Simulation summary

HSE06 predicts that Re2MoTe6 (C2/m) has a density of states within about 0.2 eV of the Fermi level of 0.438 states/eV per atom.
r2SCAN gives Co7Pd2 (P-62m) a volume of 12 Å³ per atom.
GLLB-SC predicts that ordered Ga0.5Al0.5P (P3m1) (-2% (0001) biaxial strain) has an electron effective mass of 0.29 electron masses.
r2SCAN predicts that RhCo3Ni2 (Amm2) has a formation energy of 0.0 eV per atom.
r2SCAN+rVV10 predicts that C2H4N4 (P21/c) (at 1.5 gigapascals) has an electron effective mass of 2.42 electron masses.
r2SCAN predicts that NaTiSe4 (P21/c) (+3% biaxial strain in the (010) plane) has a volume of 26 Å³ per atom. When unstrained NaTiSe4 (P21/c) is measured, the volume is 23.86 Å³/atom (diffraction).
HSE06 gives Ba4CrCuF12 (C2/m) a calculated band gap of 3.3 eV.
r2SCAN predicts that C14H14N4O4 (P-1) (+4.5% (100) biaxial strain, out-of-plane dimension fixed) has a calculated smallest direct gap of 1.993 eV.
rSCAN gives HfSn4S4Se6 (P3m1) (remark: doubtful: it includes the strain energy of another functional's geometry) a formation energy of -0.7 eV per atom.
r2SCAN predicts that CoCuAl3 (I4mm) (remark: doubtful: a missing or small moment may come from starting with too little spin, or none) has a density of 5.271 g/cm³, a mean distance to the nearest neighbour of 2.488 Å, a lattice constant a of 2.859 Å, a lattice constant c of 15.68 Å and a mean distance from the Co site to its 14 nearest neighbours of 2.666 Å.
r2SCAN+rVV10 gives TlH2N (P21/m) (+0.5% (001) biaxial strain) an electron effective mass of 0.33 electron masses.
PET-OMat-S (machine-learned potential) predicts that Hf2ZrTiN4 (Pmmm) has a volume of 11 Å³ per atom.
PET-OMat-S (machine-learned potential) predicts that Ni3Cd (I4/mmm) has a formation energy of 0.1 eV per atom.
SG4 predicts that Sc2Se3 (Fddd) (+1% (001) biaxial strain) has an energy relative to the unstrained cell of 1.434 meV/atom and a mean in-plane stress, positive in tension of 1.056 GPa.
r2SCAN gives SrPd3Cu2 (P6/mmm) a volume of 17 Å³ per atom.
PBEsol gives BaPbSn2O6 (Amm2) a transverse speed of sound in a polycrystal of 3.062 km/s and an elastic Debye temperature of 421.6 K.
LMBJ gives Cs2MnCl4 (I4/mmm) (remark: not the ground state) a hole mass (harmonic mean over directions) of 0.881 m_e and a largest spin moment on one atom of 4.515 μB. Measurements on it find an ordered moment of 4.9 μB (α (low-temperature, K2NiF4 type), for Mn, 4.2 K, neutron diffraction).
MACE-MPA-0 (machine-learned potential) predicts that Cu2CdSnSeTe3 (Aem2) has a transverse speed of sound in a polycrystal of 1.638 km/s and an elastic Debye temperature of 176.7 K.
LDA gives NbPt3Se6Te2 (P3m1) (remark: doubtful: it includes the strain energy of another functional's geometry) a formation energy of -0.4 eV per atom.
PET-OMat-S (machine-learned potential) predicts that Y2Ga3 (Cmcm) has a formation energy of -0.7 eV per atom.
HSE06 gives Ir5GaAl4 (P4/mmm) a lowest optical phonon at the zone centre (negative if imaginary) of 59.84 cm⁻¹.
optPBE-vdW predicts that AuSn2Sb3 (Cm) has a density of states within about 0.4 eV of the Fermi level of 0.277 states/eV per atom.
PET-OMat-S (machine-learned potential) gives ordered Sc0.625Ga0.375N (Cmmm) an elastic Debye temperature of 729.4 K.
r2SCAN gives Mg3Hg4Se7 (R3m) (remark: doubtful: the gap is so narrow that the bands may be crossed or inverted) a calculated band gap of 0.1 eV.
PBEsol gives AgAuSn8 (C222) a formation energy of -0.1 eV per atom.
HSE06 predicts that CsGaTe2 (Ama2) (remark: doubtful) has a hole mass (harmonic mean over directions) of 0.829 m_e.
LDA gives MnNi2Al (Cmmm) (at the lattice parameters of MnPt2Al) a magnetic moment of 1.1 μB per atom.
PBEsol predicts that WMoP2Sb2 (Cm) (-2.4% biaxial strain in the (001) plane) has a density of states within about 0.2 eV of the Fermi level of 0.214 states/eV per atom, an energy relative to the unstrained cell of 19.02 meV/atom and a mean in-plane stress, positive in tension of -7.371 GPa.
PET-OMat-S (machine-learned potential) gives Sc2MoO6 (I-42m) a shear modulus (Hill average) of 53.72 GPa, a Young's modulus (Hill average) of 143.1 GPa, an elastic constant C11 of 185.3 GPa, an elastic constant C12 of 136.3 GPa, an elastic constant C13 of 99.45 GPa and an elastic constant C33 of 240.3 GPa.
HSE06 gives Sc2FeZn4Ge2 (I4/mmm) (FM spin arrangement) a calculated band gap of 0.0 eV.
rev-vdW-DF2 gives Sn3Cl4Br2 (P-3m1) a volume of 31 Å³ per atom.
PBEsol predicts that TlPtBiO6 (P312) (-0.8% (10-10) biaxial strain) has a volume of 13 Å³ per atom.